{"formula": "MoSi2-type Ti₂Pd", "xc": "r²SCAN", "crystal density [g/cm³]": 7.03, "E_coh [eV/atom]": 4.94, "electronic DOS g(EF) [per eV per atom]": 0.58}
{"formula": "Ca₂Mn₂PdAs₃", "sg": "P6₃/mmc, hexagonal", "xc": "r²SCAN", "maximum local moment m_max [Bohr magnetons]": 4.01, "magnetisation μ0M [T]": 0.00, "absolute DOS spin polarization at EF [%]": 0.0, "magnetic energy difference ΔE = E_other − EFM (lowest-energy other order) [meV per magnetic atom]": -284.7}
{"formula": "Ba₃SiO₂", "sg": "Pm, monoclinic", "xc": "r²SCAN", "mean atomic volume [Å³/atom]": 26}
{"formula": "TiO₂", "sg": "I4₁32, cubic", "experiment": "TiO2 (P42/mnm): volume = 10.39 Å³/atom (300 K, diffraction)", "xc": "PBE", "mean atomic volume [Å³/atom]": 38}
{"formula": "RbAlGe₂O₆", "sg": "C2/m, monoclinic", "xc": "r2SCAN+rVV10", "bulk modulus K [GPa]": 79}
{"formula": "MgBe₂BP₂O₈(PO₄)", "sg": "P1, triclinic", "xc": "HSE06", "computed band-gap energy [eV]": 7.5}
{"formula": "zircon-type CaCrO₄", "xc": "PBE", "computed minimum vertical gap between the valence and conduction bands [eV]": 2.29}
{"formula": "Mn₂Si₂P", "sg": "P-4c2, tetragonal", "xc": "PBE", "maximum local moment m_max [Bohr magnetons]": 0.81, "magnetisation μ0M [T]": 0.19, "absolute DOS spin polarization at EF [%]": 99, "magnetic energy difference ΔE = E_other − EFM (lowest-energy other order) [meV per magnetic atom]": 23}